Simulation summary

| Crystal | Symmetry | System | Theory | Remark | Result | experiment |
|---|---|---|---|---|---|---|
| SiPN3 | Pmn21 | - | r2SCAN+rVV10 | - | density 3.04 g/cm³; energy above competing phases 57 meV/atom; cohesive energy 5.37 eV/atom | - |
| Ag4ZrSe4 | I-42m | - | DFT-r2SCAN | - | shear modulus 14 GPa; Young's modulus 37 GPa | - |
| Ba2PCl | R-3m | carriers: holes | a model fitted to full electron-phonon transport (PBEsol, on bands fitted to HSE06's, with spin-orbit coupling) | not converged | best power factor with holes, as a mean over directions, by a model fitted to full matrix elements 2.3 μW/(cm K²) | - |
| Ti4CN | P21/c | - | DFT-r2SCAN | - | calculated band gap 0.00 eV | - |
| Pb3TiO5 | P21 | - | G0W0@r2SCAN (with r2SCAN's spin-orbit coupling added) | - | calculated least direct gap by G0W0 with spin-orbit coupling 4.00 eV; calculated excess of the least direct gap over the band gap by G0W0 with spin-orbit coupling 0.24 eV | - |
| MgNiSnO4 | Imma | - | DFT-r2SCAN | - | magnetic moment 0.00 μB/atom | - |
| SiBrCl2 | C2/m | - | rev-vdW-DF2 | - | magnetic moment 0.00 μB/atom | - |
| Sc4Ru7Ge6 | Im-3m | - | DFT (LDA) | - | bulk modulus 192 GPa | - |
| CdV2O4 | Fd-3m | - | DFT-r2SCAN | - | tensile strain at the peak stress 28 %; ideal tensile strength along a cube axis 28.4 GPa | - |
| Cr5Si | Cmmm | - | DFT-PBEsol | - | volume 11.2 Å³/atom | - |
| Sc2(SeO3)2(SeO4) | P21/c | (100) surface | r2SCAN+rVV10 | - | ionization potential 7.69 eV | - |
| LiAg3O2 | Ibam | - | DFT-r2SCAN | - | density 7.18 g/cm³; energy above competing phases -26 meV/atom; cohesive energy 3.31 eV/atom | density = 7.04 g/cm³ |
| Bi2Mg4O9 | P-3c1 | - | DFT-r2SCAN | - | volume 11.5 Å³/atom | - |
| MnPd4 | I4/m | - | DFT-r2SCAN | - | volume 14.9 Å³/atom | - |
| Ta3Mo2Os | P-3m1 | - | DFT-r2SCAN | - | bulk modulus 265 GPa | - |
| LuRuGe | P-62m | - | DFT-r2SCAN | - | magnetic moment 0.00 μB/atom | - |
| MgZnSeS | P3m1 | - | r2SCAN+rVV10 | - | formation energy -1.22 eV/atom | - |
| Sr2Pt2Ge | C2/c | - | DFT-r2SCAN | - | volume 23.4 Å³/atom | - |
| MgSnO3 | R3c | (01-15) surface | DFT-r2SCAN | may be polar | surface energy 1.92 J/m2 | - |
| Li2CdGeO4 | Pmn21 | - | DFT-r2SCAN | - | density 4.70 g/cm³; energy above competing phases -23 meV/atom; cohesive energy 4.37 eV/atom | - |
| NaInO2 | R-3m | - | DFT-HSE06 | - | calculated least direct gap 3.74 eV | band gap = 3.9 eV (rhombohedral delafossite, powder, diffuse reflectance spectroscopy) |
| KRuP | P4/nmm | - | r2SCAN+rVV10 | - | shear modulus 15 GPa; Young's modulus 36 GPa | - |
| Ba8P5H | I-4 | - | derived from diffusion Monte Carlo on cohesion (with LDA's fixed nodes) and from the RPA on formation and cohesion (on r2SCAN's orbitals) | - | shortfall of the RPA's cohesive energy 0.08 eV per atom | - |
| RbSbTe2 | R-3m | - | r2SCAN+rVV10 | - | volume 36.8 Å³/atom | - |
| NaInSi2O6 | C2/c | - | DFT-r2SCAN | - | volume 11.7 Å³/atom | volume = 11.59 Å³/atom (diffraction) |
| Th4CS3 | Cmmm | - | derived from the RPA on the volume (on r2SCAN's orbitals) | - | mass of Th per volume by the RPA 8.70 g/cm³ | - |
| TlSe-type InGaTe2 | I4/mcm | (110) surface | DFT-r2SCAN | - | surface energy 0.14 J/m2 | - |
| T-phase BiFeO3 | - | (212) surface | r2SCAN+U | may be polar | surface energy 0.86 J/m2 | - |
| Mg4HgS5 | I4/m | - | DFT-r2SCAN | - | bulk modulus 79 GPa | - |
| Na2S | P63/mmc | (0001) surface | DFT-r2SCAN | - | ionization potential 3.51 eV | - |
| AgIn5S8 | F-43m | - | DFT-r2SCAN | - | formation energy -0.72 eV/atom | - |
| Sb3Te | Cmcm | - | r2SCAN+rVV10 | - | volume 30.6 Å³/atom | - |